{"formula": "orthorhombic Si₂CN₄", "sg": "Aea2", "case": "+1% biaxial strain parallel to (001)", "xc": "r2SCAN", "theoretical band-gap energy [eV]": 4.92}
{"formula": "trigonal CdZn₂Se₂Te", "sg": "P3m1", "xc": "PET-OMAD-S (machine-learned potential)", "C44 [GPa]": 18.86, "VRH Poisson's ratio": 0.325, "polycrystalline longitudinal elastic wave velocity v_l [km/s]": 3.726, "transverse elastic wave velocity in the polycrystal [km/s]": 1.899, "Debye temperature derived from elastic moduli [K]": 213.7}
{"formula": "AgAs3", "sg": "R-3m", "xc": "r2SCAN", "ρ [g/cc]": 7.030, "mean NN distance [Å]": 2.683, "unit cell dimension a [Å]": 3.731, "c-axis length [Å]": 19.55, "average of the 6 shortest interatomic distances from the As site [Å]": 2.689}
{"formula": "tetragonal CsRb₂ReO₄", "sg": "I-4", "case": "+2.4% biaxial (001) strain at constant perpendicular cell length", "xc": "PBEsol", "total energy per atom referenced to zero strain [meV atom⁻¹]": 6.429, "mean biaxial stress (tension positive) [GPa]": 1.834}
{"formula": "monoclinic Ga₄Te₃Se", "sg": "Pm", "case": "[100], [010] shear strain component = +4.5%", "xc": "PET-OMat-S+D3(BJ) (machine-learned potential)", "total energy per atom referenced to zero strain [meV atom⁻¹]": 4.660, "shear component of the stress tensor [GPa]": 1.187}
{"formula": "HfZrCu", "sg": "P4/mmm", "case": "on the lattice of HfTiCu", "xc": "PBEsol", "bulk resistivity × MFP, c direction [10⁻¹⁶ Ω m²]": 19.21}
{"formula": "Ga3AlP2Sb2", "sg": "Cmm2", "xc": "HSE06", "theoretical band-gap energy [eV]": 0.95}
{"formula": "tetragonal NaH₄WNS₄", "sg": "I-4", "xc": "PET-MAD-S 1.6+D3(BJ) (machine-learned potential)", "heat of formation [eV/atom]": -0.63}
{"formula": "orthorhombic Ge₇C₃", "sg": "Imm2", "xc": "PBEsol", "cell volume per atom [A^3/atom]": 15.8}
{"formula": "cubic Sc₂RuIr", "sg": "Fm-3m", "xc": "PBEsol+DMFT", "maximum PM-phase persistent d-shell moment [Bohr magnetons]": 0.016, "maximum instantaneous local moment of a d shell [Bohr magnetons]": 1.417, "m*/m_band": 1.038}
{"formula": "monoclinic K₄Au₄Se₃S", "sg": "Pm", "xc": "r2SCAN", "ρ [g/cc]": 5.164, "mean NN distance [Å]": 2.670, "unit cell dimension a [Å]": 5.969, "lattice constant b [Å]": 6.273, "c-axis length [Å]": 10.42, "conventional unit cell angle β [°]": 90.43}
{"formula": "orthorhombic NbVFe", "sg": "Imma", "xc": "PBEsol+SOC", "theoretical band-gap energy [eV]": 0.00}
{"formula": "orthorhombic CsLiHgTe₂", "sg": "Cmme", "xc": "PBEsol+D3(BJ)", "remark": "doubtful: it includes the strain energy of another functional's geometry", "heat of formation [eV/atom]": -0.67}
{"formula": "tetragonal LuInN₂", "sg": "I4₁/amd", "xc": "LDA", "cell volume per atom [A^3/atom]": 12.5}
{"formula": "tetragonal aluminium thiophosphate (AlPS₄)", "sg": "I-4", "xc": "r2SCAN", "cell volume per atom [A^3/atom]": 22.7, "lab value": "AlPS4 (P222): volume 23.99 Å³/atom (diffraction)"}
{"formula": "trigonal ScInGa₂N₄", "sg": "P3m1", "xc": "PBEsol", "heat of formation [eV/atom]": -0.65}
{"formula": "tetragonal TiRhCu₂", "sg": "P4/mmm", "xc": "HISS", "remark": "without LO-TO splitting", "maximum zone-center phonon frequency (no LO-TO splitting) [cm⁻¹]": 248}
{"formula": "rock-salt HfN", "sg": "Fm-3m", "case": "+1.6% uniaxial strain along [111]", "xc": "vdW-DF3-opt1", "DOS within ~0.2 eV of E_F [states/eV per atom]": 0.304, "mean Fermi velocity ⟨v_F⟩ [10⁵ m/s]": 10.75, "total energy per atom referenced to zero strain [meV atom⁻¹]": 2.415, "uniaxial normal stress (compression negative) [GPa]": 4.736}
{"formula": "rhombohedral ThOsH₆", "sg": "R-3m", "case": "+1% biaxial strain parallel to (10-10)", "xc": "r2SCAN+rVV10", "cell volume per atom [A^3/atom]": 8.7}
{"formula": "W3V", "sg": "P4/mmm", "xc": "LAK", "mean Fermi velocity ⟨v_F⟩ [10⁵ m/s]": 6.980}
{"formula": "monoclinic ZnN₆", "sg": "P2₁/c", "case": "-0.75% strain applied along the [010] axis", "xc": "HSE06+D3(BJ)", "cell volume per atom [A^3/atom]": 13.8}
{"formula": "monoclinic Bi₂GaO₄F", "sg": "C2/m", "xc": "r2SCAN", "average of the 6 shortest interatomic distances from the Ga site [Å]": 2.070}
{"formula": "monoclinic BePb₂SnTe₄", "sg": "P2/m", "xc": "PBEsol", "DOS within ~0.2 eV of E_F [states/eV per atom]": 0.095, "G_Hill [GPa]": 23.81, "Hill Young's modulus E_H [GPa]": 61.48, "VRH Poisson's ratio": 0.291, "polycrystalline longitudinal elastic wave velocity v_l [km/s]": 3.271, "transverse elastic wave velocity in the polycrystal [km/s]": 1.776}
{"formula": "cubic ZrNi₄Sn", "sg": "F-43m", "case": "lattice parameters set to ZrNi₄Zn values", "xc": "r2SCAN", "DOS within ~0.2 eV of E_F [states/eV per atom]": 0.813, "direction-averaged ω_p [eV]": 2.465, "product of resistivity and electron mean free path, averaged over directions [10⁻¹⁶ Ω m²]": 15.88}
{"formula": "hcp gold", "case": "-0.5% strain applied along the [11-20] axis", "xc": "HSE12s", "remark": "doubtful: the k-mesh, or the interpolation on it, may be too coarse", "total energy per atom referenced to zero strain [meV atom⁻¹]": -0.151, "uniaxial normal stress (compression negative) [GPa]": 0.331}
{"formula": "rhombohedral ZnHgSn₂O₆", "sg": "R3", "case": "lattice parameters set to ZnHgPb₂O₆ values", "xc": "SevenNet-l3i5+D3(BJ) (machine-learned potential)", "remark": "without LO-TO splitting", "maximum zone-center phonon frequency (no LO-TO splitting) [cm⁻¹]": 563}
{"formula": "tetragonal RhAg₄", "sg": "I4/m", "case": "-2.4% strain applied along the [001] axis", "xc": "PET-OMat-S (machine-learned potential)", "cell volume per atom [A^3/atom]": 16.9}
{"formula": "trigonal MgLaNi₂Bi₂", "sg": "P-3m1", "xc": "PET-OMat-S (machine-learned potential)", "lowest optical phonon frequency at Γ (imaginary shown as negative) [cm⁻¹]": 53.04}
{"formula": "orthorhombic potassium metaniobate (KNbO₃)", "sg": "Amm2", "xc": "PBEsol", "heat of formation [eV/atom]": -2.60, "lab value": "formation enthalpy -2.769 eV/atom (orthorhombic perovskite, powder, 298 K, oxide melt solution calorimetry with thermochemical cycle)"}
{"formula": "rhombohedral NiCoO₂", "sg": "R-3m", "xc": "HISS", "lowest optical phonon frequency at Γ (imaginary shown as negative) [cm⁻¹]": 207.3}
{"formula": "Al2BAs2Sb", "sg": "Imm2", "xc": "LDA", "cell volume per atom [A^3/atom]": 21.0}
{"formula": "tetragonal ZrTiSb", "sg": "P4/nmm", "xc": "r2SCAN+D3(BJ)-ATM", "DOS within ~0.2 eV of E_F [states/eV per atom]": 0.640}